Computed values

Calculations on Ga₂Pd₂Mg (P4/mbm) with DFT (r2SCAN) yield a volume of 15.8 Å³/atom.
With r2SCAN+rVV10, we obtain for Er₂TbCs₃Se₆ (C2/m) a volume of 31.5 Å³/atom.
With r2SCAN+U, we obtain for Li₃CoCO₇P (P2₁/m) a volume of 10.0 Å³/atom.
With DFT (r2SCAN), we obtain for CoRhPt2 (P4mm) a volume of 14.0 Å³/atom.
With DFT (r2SCAN), we obtain for CrNiN₂ (I4̄2d) a volume of 10.3 Å³/atom.
With DFT (r2SCAN), we obtain for AuSb₂O₆ (P4₂/mnm) a volume of 12.3 Å³/atom.
With r2SCAN+rVV10, we obtain for CaNaBr₃ (R3̄) a volume of 30.5 Å³/atom.
With DFT (r2SCAN), we obtain for Co₂La₂Si (C2/c) a volume of 19.6 Å³/atom.
Calculations on Co₃PaP (I4mm) with DFT (r2SCAN) yield a volume of 13.5 Å³/atom.
Calculations on CoY₄At₅ (C2/m) with r2SCAN+rVV10 yield a volume of 34.8 Å³/atom.
Calculations on PbCuPr (P6₃/mmc) with DFT (r2SCAN) yield a volume of 24.9 Å³/atom.
With r2SCAN+rVV10, we obtain for C₆H₉N₃OS (P2₁/c) a volume of 9.4 Å³/atom. As measured, it has a volume of 9.88 Å³/atom (293 K, diffraction).
With DFT (r2SCAN), we obtain for Sn₆Nb₆Y (P6/mmm) a volume of 21.4 Å³/atom. When Sn6Nb6Y (P6/mmm) is measured, the volume is 20.92 Å³/atom (293 K, diffraction).
Calculations on NbTiGe₂Sb₂ (P4mm) with DFT (r2SCAN) yield a volume of 19.0 Å³/atom.
With r2SCAN+rVV10, we obtain for Sn₂Sr₂N (P2₁/m) a volume of 27.2 Å³/atom.
With DFT (r2SCAN), we obtain for Ag8MnSe6 (Pmn21) a volume of 22.2 Å³/atom.
With r2SCAN+rVV10, we obtain for GaLaP (C2/m) a volume of 24.8 Å³/atom.
Calculations on ZnGdKS₃ (Cmcm) with r2SCAN+rVV10 yield a volume of 24.4 Å³/atom.
With DFT (r2SCAN), we obtain for Sr6Pt2In (Immm) a volume of 34.6 Å³/atom.
With r2SCAN+U, we obtain for Mg₂CuTeO₆ (P1) a volume of 10.7 Å³/atom.
With DFT (r2SCAN), we obtain for GaAgBa₃ (C2/m) a volume of 43.7 Å³/atom.
Calculations on InAu₂Lu₂ (P4/mbm) with DFT (r2SCAN) yield a volume of 22.1 Å³/atom.
Calculations on Mg2RhGe2 (C2/m) with DFT (r2SCAN) yield a volume of 17.8 Å³/atom.
With DFT (r2SCAN), we obtain for Au₃Mn (Pmmn) a volume of 17.0 Å³/atom.
Calculations on In₁₁Zr₄Sc₉ (Cmmm) with DFT (r2SCAN) yield a volume of 22.4 Å³/atom.
Calculations on Ni₅Mg₆ (Immm) with DFT (r2SCAN) yield a volume of 14.9 Å³/atom.
With r2SCAN+U, we obtain for Ce₂Cl₅F₂ (Cmmm) a volume of 29.9 Å³/atom.
Calculations on ZrTi3Se8 (R-3m) with r2SCAN+rVV10 yield a volume of 23.6 Å³/atom.
Calculations on AgPd₂Co (P4/mmm) with DFT (r2SCAN) yield a volume of 14.7 Å³/atom.
Calculations on Ag₃Cu₂Pd₇ (Fmmm) with DFT (r2SCAN) yield a volume of 14.9 Å³/atom.
Calculations on GdNaTe₄ (P4/nbm) with r2SCAN+rVV10 yield a volume of 30.7 Å³/atom.
With r2SCAN+rVV10, we obtain for HfAgTlSe₂S (P2₁/m) a volume of 24.0 Å³/atom.